Crystal	Space group	System	Functional	Remark	Result	expt.
stannite-type SnCdCu2Te4	-	Hg atom occupying a Cd lattice site (Hg_Cd), 1 in 4	HSE	-	computed max. energy gap near E_F 0.559 eV; computed occupied-unoccupied gap 0.559 eV	-
NiCdF4 (010) surface	Cmmm	10.4 Å film	PBEsol+DMFT	-	computed energy gap 5.01 eV	-
La4B2O2N3	Cm	-	SevenNet-l3i5 (machine-learned potential)	-	isotropic aggregate V_S 2.714 km/s; elastic Debye temperature θ_D 369.7 K	-
Cr12GaSn2	I4/m	-	MACE-MPA-0 (machine-learned potential)	-	ΔE_f 0.18 eV/atom	-
AlIn2ScN4 (11-20) surface	R3m	7.9 Å film	GGA-PBEsol	-	surface formation energy 2.06 J/m²	-
CuMgAs	P3m1	neutral Cu vacancy (V_Cu) (7-fold site), 54-atom cell	TM	doubtful: the average over energy may be far from the value at the Fermi level itself, and can even change the other way	average DOS within approximately ±0.4 eV of the Fermi level 0.096 states/eV per atom	-
Hf2SnSrO6	R3	neutral O vacancy (V_O) (next to 2 Hf and 1 Sn), 30-atom cell, from the pure elements	GGA-PBEsol	-	ΔE_f 5.41 eV	-
ScSr2O3F (100) surface	P4/nmm	10.1 Å film	HSE	-	computed energy gap 3.75 eV	bulk ScSr2O3F (K2MgF4-type layered perovskite, I4/mmm): band gap 5.38 eV (powder, diffuse reflectance spectroscopy)
B2 RuTi	Pm-3m	Na atom occupying a Ti lattice site (Na_Ti), 12.5% Na	r²SCAN	-	average DOS within approximately ±0.4 eV of the Fermi level 0.454 states/eV per atom	-
Pb3S2Se	Immm	(100) surface, 8.4 Å film	HSE	-	computed energy gap 1.83 eV	-
Co4Mn4SiGe3	Pm	-	GGA-PBEsol	doubtful: the average over energy may be far from the value at the Fermi level itself, and can even change the other way	average DOS within approximately ±0.4 eV of the Fermi level 0.655 states/eV per atom	-
ZrF4	Ccce	2D sheet, 1 layer	EV93	-	EA 3.54 eV	-
Zr3Sn2Se8 (110) surface	C2/m	6.7 Å film	HSE	-	computed energy gap 1.41 eV	-
TaMo5	P-3m1	(10-10) surface, 15.5 Å film	HSE	doubtful	average DOS within approximately ±0.2 eV of the Fermi level 0.513 states/eV per atom	-
GaNiCr4S8	I-4m2	Bi atom occupying a S lattice site (Bi_S) (next to 3 Cr and 1 Ni), 1 in 16	GGA-PBEsol	-	lattice constant a 6.921 angstrom; c-axis length 9.810 angstrom; average of the 4 shortest interatomic distances from the doping site 2.608 angstrom; volume change per atom 2.241 %	-
LiK2BO3	C2	neutral interstitial H atom (H_i), 28-atom cell	r²SCAN	-	total spin moment per cell 1 Bohr magnetons; largest on-site spin moment 0.110 Bohr magnetons	-
HfTi2Ga2	P4/mbm	(100) surface, 14.4 Å film	SG4	-	work function 3.88 eV	-
orthorhombic perovskite GaYO3 (001) surface	-	7.9 Å film	r²SCAN	-	surface formation energy 1.57 J/m²	-
Ga5AgMg4	P4/mmm	-	PET-MAD-S 1.6 (machine-learned potential)	without LO-TO splitting	highest-frequency Γ mode without LO–TO splitting 227 cm-1	-
ReKCl6	Fm-3m	-	GGA-PBEsol	-	average DOS within approximately ±0.4 eV of the Fermi level 0.521 states/eV per atom; spin polarization around the Fermi energy 95.02 %; largest on-site spin moment 1.372 Bohr magnetons	-
FeB2	P63/mmc	(10-10) surface, 9.6 Å film	GGA-PBEsol	-	magnetic moment 0.07 Bohr magnetons per atom	-
VTaTi2O8	Imm2	-	MACE-MPA-0 (machine-learned potential)	-	B_0 195 GPa	-
K3H2F (100) surface	Immm	9.7 Å film	HSE	-	EA 0.65 eV	-
GeSi3	Cmme	-	GFN1-xTB (tight binding)	-	atomic volume 23.6 Å^3/atom	-
Ba3OS2	P-3m1	neutral S vacancy (V_S), 24-atom cell, from the pure elements	GGA-PBEsol	-	ΔE_f 4.39 eV	-
BiY3C6N12	R3	-	r²SCAN	-	directional harmonic mean hole mass ⟨1/m_h*⟩⁻¹ 3.444 m_0; mixing energy relative to Y2C3N6 and Bi2C3N6 in the R-3c structure -0.578 meV/atom	-
SrLu2O4	Cmcm	-	HSE	-	lattice constant a 3.304 angstrom; b-axis lattice constant 10.94 angstrom; c-axis length 10.99 angstrom	-
SrNbNO2	I4cm	(100) surface, 11.1 Å film	HSE	-	computed energy gap 3.15 eV	bulk SrNbNO2 (alloy, I4/mcm): band gap 1.9 eV (optical absorption edge)
Ga2HgSe2	-	slab model of the (010) surface, about 9 Å thick ({11-20} on the underlying hexagonal axes)	HSE	-	computed energy gap 1.40 eV	-
V2BaP2	I4/mmm	C atom occupying a P lattice site (C_P), 1 in 10	r2SCAN+SOC	-	average DOS within approximately ±0.4 eV of the Fermi level 0.636 states/eV per atom	-
GaScN2 (10-10) surface	R-3m	5.4 Å film	LAK	doubtful: it includes the strain energy of another functional's geometry	surface formation energy 1.49 J/m²	-
RhKCs2F6	Fm-3m	-	HSE	-	computed lowest direct bandgap 4.664 eV	-